IrSbP (space group P21/c) | SevenNet-0 (machine-learned potential) | formation energy -0.51 eV per atom
PtPd2Ni6 (space group C2/m), on the lattice of PtPd2Cu6 | r2SCAN | density of states within about 0.2 eV of the Fermi level 1.124 states/eV per atom | spin polarisation near the Fermi level -75.89 % | largest spin moment on one atom 0.965 μB
C8H5NiS5 (space group P21) | r2SCAN+D3(BJ) | volume 13.8 Å³ per atom [experimental value: volume = 14.36 Å³/atom (293 K, diffraction)]
Cu2N2C2SO (space group Pm) | HSE06+D3(BJ) | calculated smallest direct gap 3.478 eV | hole mass (harmonic mean over directions) 0.975 m_e
B5PAs3Sb (space group R3m), +1% biaxial strain in the (10-10) plane | PBEsol | calculated smallest direct gap 1.367 eV
HfZr2C2 (space group P3m1) | HSE06 (remark: doubtful: it includes the strain energy of another functional's geometry) | formation energy -0.86 eV per atom
CoB (space group Pnma), sheared by +1.5% between the [100] and [010] axes | r2SCAN-L (remark: doubtful: the average over energy may be far from the value at the Fermi level itself, and can even change the other way) | density of states within about 0.2 eV of the Fermi level 0.216 states/eV per atom
PtZn8 (space group I4/mmm), (001) biaxial strain, ε = -1% | PBEsol | volume 13.8 Å³ per atom
Ca2Pt2Hg (space group Immm) | LDA | calculated band gap 0.00 eV
Ba2YNbO6 (space group Fm-3m) | LDA (remark: doubtful) | mean electron effective mass 0.64 electron masses
InCuTiCl6 (space group P312) | PBEsol+DMFT | largest lasting moment of a d shell in the paramagnet 0.076 μB | largest instantaneous moment of a d shell 1.264 μB
BAlN2 (space group Pca21) | TPSS | volume 7.9 Å³ per atom
SeO2 (space group Pmc21), +1.5% (100) biaxial strain, out-of-plane dimension fixed | r2SCAN+D4 | median energy of the optical transitions 7.487 eV
Mo6SnGe (space group P4/mmm) | PET-MAD-S 1.6 (machine-learned potential) | bulk modulus 197 GPa
C (space group C2/m), +0.5% [100] uniaxial strain | SCC-DFTB (tight binding) | mean electron effective mass 0.85 electron masses [experimental value: unstrained C (diamond, Fd-3m): electron mass = 0.386 m_e (single crystal, conductivity, time-resolved cyclotron resonance)]
CrSbO4 (space group Cmmm) | PBEsol | net magnetic moment 0.50 μB per atom
TaAu5 (space group P-62m) | HSE06 (remark: doubtful: it includes the strain energy of another functional's geometry) | formation energy -0.01 eV per atom
C10H10Au2Cl2N2O2 (space group P-1) | LDA (remark: doubtful: it includes the strain energy of another functional's geometry) | formation energy -0.17 eV per atom
gamma′-Ni3Al, uniaxial [111] strain of +1.6%, laterally clamped | PBEsol | mean distance to the nearest neighbour 2.488 Å | shortest distance from Ni to its first shell of neighbours 2.488 Å | longest distance from Ni to its first shell of neighbours 2.515 Å
NiGe (space group P213) | HSE06 (remark: doubtful: it includes the strain energy of another functional's geometry) | formation energy -0.19 eV per atom
WMoPt2 (space group Cmmm) | SevenNet-l3i5 (machine-learned potential) | bulk modulus 286 GPa
Ba2Ca2Sb2Se (space group I4/mmm) | WC | hole mass (harmonic mean over directions) 0.390 m_e
Ca3SiO (space group Imma), -0.5% [010] uniaxial strain | SOGGA | energy relative to the unstrained cell 0.230 meV/atom | uniaxial stress, positive in tension -0.629 GPa
SrMnSeO6 (space group P312), with the lattice vectors of SrMnSO6 | PBEsol+SOC | calculated band gap 0.68 eV